Fe₁₁O₁₆ in Cm by r2SCAN+U => bulk modulus B0 155 GPa
Mn2HfSe4 in P2/m by r2SCAN+rVV10 => atomic volume 21.8 A^3/atom
NiIn₂O₅ in C2/m by r2SCAN+U => formation energy -1.46 eV atom⁻¹
CaZnUO₅ in P1̄ by r²SCAN => mass density 6.14 g cm⁻³, E_hull (compound itself excluded from the hull) 82 meV per atom, cohesive energy (E_coh) 5.84 eV atom⁻¹
Ru₂VO₅ in Cc by r2SCAN+U => largest local moment 1.23 Bohr magnetons, μ_0M_s 0.14 T, absolute DOS spin polarization at EF 100 %, energy change from FM to the most stable non-FM ordering -56.1 meV per magnetic atom
Zn₅N₃ in R3̄ by r²SCAN => formation energy 0.05 eV atom⁻¹
MoMnIr₆ in P6̄m2, (0001) facet by r2SCAN+rVV10 => surface energy σ 3.05 J/m^2
Sr₆ZrTi₃Tc₂O₁₈ in P2₁/c by r2SCAN+U => largest local moment 1.56 Bohr magnetons, μ_0M_s 0.00 T, energy change from FM to the most stable non-FM ordering -62 meV per magnetic atom
NiMnO3 in C2/m by r²SCAN => elastic shear modulus 74 GPa, Young's modulus 196 GPa
Sr₂Pb in Pnma by r²SCAN => mass density 5.41 g cm⁻³, E_hull (compound itself excluded from the hull) -77 meV per atom, cohesive energy (E_coh) 2.85 eV atom⁻¹
S₆O₁₈ in R3̄ by G₀W₀@r2SCAN => theoretical min. direct gap (G0W0, incl. SOC) 9.74 eV, theoretical difference between the direct and fundamental band gaps (G0W0+SOC) 0.00 eV
Co₂MnO₅(OH) in Pnma by r²SCAN => mass density 5.52 g cm⁻³, E_hull (compound itself excluded from the hull) 26 meV per atom, cohesive energy (E_coh) 4.62 eV atom⁻¹
Rh₂TaSn in I4/mmm by r²SCAN => bulk modulus B0 223 GPa
molybdenum monosulfide in Pm by r2SCAN+rVV10 => mass density 6.16 g cm⁻³, E_hull (compound itself excluded from the hull) 45 meV per atom, cohesive energy (E_coh) 5.24 eV atom⁻¹, total DOS at the Fermi energy 0.18 per eV per atom
BiCrGeO₅ in Pbam by r2SCAN+U+rVV10 => mass density 7.42 g cm⁻³, E_hull (compound itself excluded from the hull) -12 meV per atom
ScHfSi in P4/nmm by r²SCAN => atomic volume 20.1 A^3/atom
ZrSn2O4 in P4/nmm by HSE06 => theoretical smallest direct band-gap energy Eg,dir 2.14 eV, theoretical band gap with SOC 0.81 eV
gallium selenide in P4₂/ncm, (211) facet by r2SCAN+rVV10 => surface energy σ 0.51 J/m^2
Sr₆Ge in P2₁/c by r²SCAN (remark: the magnetic order is undecided) => largest local moment 0.05 Bohr magnetons, μ_0M_s 0.02 T, absolute DOS spin polarization at EF 14 %
CoPdZn₂ in Fm3̄m by PBEsol => mass density 9.81 g cm⁻³, total DOS at the Fermi energy 0.48 per eV per atom
HgZnO₂ in R3̄m by derived from DFT (r2SCAN) => r2SCAN mean-field band gap underlying one-shot GW 1.06 eV
cobalt pyrovanadate in Fdd2 by r2SCAN+U => atomic volume 12.9 A^3/atom; vs lab value: Co2V2O7 (P21/c): volume = 11.71 Å³/atom (diffraction)
BaHf₅Sn₃ in C2/m by r²SCAN => atomic volume 26.1 A^3/atom
C15b ZrCu₅ by r²SCAN => total magnetic moment per atom 0.00 Bohr magnetons per atom